DFT results

We ran r2SCAN, for the best-conducting or the mean polarisation on TaW2Te6 in Cm (wavelength: 633, thickness: 10) and found that its energy ħω_pl of the lowest plasma resonance (highest-conductivity or mean polarisation) is 0.63 eV.

When Bi2SiTe4 in R-3m is calculated with r2SCAN with spin-orbit coupling, the E_inv (r2SCAN, negative for inverted bands) is -0.04 eV.

When NbSe2I2 in C2/m is calculated with optB86b-vdW, the net magnetic moment μ is 0.00 μB/atom.

We ran HSE06 on Ga3Sb2As in Cmc2_1 and found that its calculated direct band gap is 0.95 eV.

When YSn2TaO6 in Fm-3m is calculated with r²SCAN, the volume is 14.5 Å³/atom.

We ran r²SCAN on Hf4CN3 in R-3m and found that its energy width of the hyperbolic regime is 0.00 eV, its chroma C* is 45, its CIELAB lightness is 92, its a* (redness/greenness) is -7, its b* (yellowness/blueness) is 44 and its lowest of the three principal plasma energies is 6.23 eV.

When AgBSe2 in I-42d is calculated with HSE06, the calculated direct band gap is 2.56 eV.

When Rb3TaO4 in Cmc2_1 is calculated with r2SCAN+rVV10, the enthalpy of formation is -2.43 eV/atom.

When Cu2In in Fd-3m is calculated with linear response in r2SCAN, the electron-phonon coupling strength is 0.26.

When Y2Ru2Al in P4/mbm is calculated with r²SCAN, the net magnetic moment μ is 0.00 μB/atom.

When ThRuSb in P-62m is calculated with PBEsol, the minimum eigenvalue of the electron-phonon resistivity tensor ρ_e-ph at 300 K is 93.02 micro-ohm cm, the maximum-to-minimum directional resistivity ratio is 2.26, the electron-phonon resistivity at 77 K in the Ziman approximation is 28.98 micro-ohm cm, the phonon-limited temperature coefficient of resistivity α (300 K) is 0.35 % per K, the Drude scattering time τ at 300 K is 7.2 fs and the PBEsol plasma energy is 2.14 eV.

We ran r2SCAN+rVV10 on Hg2SeCl2 in I-4m2 and found that its net magnetic moment μ is 0.00 μB/atom.

We ran anisotropic Eliashberg theory in PBEsol on HfTiMo in P3m1 and found that its anisotropic Eliashberg T_c is 5.2 K.

Experimentally, Na2Ti3O7 (P21/m) has an optical gap of 3.7 eV (pristine, undoped, UV-vis diffuse reflectance). We ran HSE06 on disodium trititanate (Na2Ti3O7) in P2_1/m and found that its calculated electronic band gap is 4.81 eV.

We ran r²SCAN on BaHo2NiO5 in Immm (remark: 4f moments left out) and found that its net magnetic moment μ is 0.00 μB/atom.

We ran r²SCAN on CsCl-type LiHg and found that its D_calc is 9.61 g/cm3, its atomization energy per atom is 1.40 eV/atom and its D(E_F) is 0.29 per eV per atom.

When Ag2In2SiSe6 in Cc is calculated with r2SCAN+rVV10, the enthalpy of formation is -0.52 eV/atom.

When Y2TcRuSi2 in Pmn2_1 is calculated with r²SCAN (remark: the magnetic order is undecided), the net magnetic moment μ is 0.00 μB/atom.

When Li11Cu7Sb2 in P-3m1 is calculated with r²SCAN, the net magnetic moment μ is 0.00 μB/atom.

Experiment gives InO(OH) (Pmn21) an optical gap of 3.7 eV (at an unstated temperature, by diffuse reflectance, on a powder). We ran DD-r2SCANH with spin-orbit coupling on InO(OH) in Pmn21 and found that its calculated electronic band gap is 4.71 eV.

Measurements on GeTe2 (amorphous) find an optical gap of 0.85 eV (film, as-deposited, 100 nm thick, Tauc plot). When germanium ditelluride (GeTe2) in I-42d is calculated with r2SCAN+rVV10, the calculated electronic band gap is 0.40 eV.

We ran r2SCAN+rVV10 on CsNb2ReSe6 in P-6 and found that its enthalpy of formation is -1.03 eV/atom.

When ordered Mg0.5Hg0.5O in R-3m is calculated with HSE06, the calculated electronic band gap is 3.16 eV.

When HfMo8Ga in C2/m (spin polarisation off) is calculated with r²SCAN, the volume is 15.9 Å³/atom.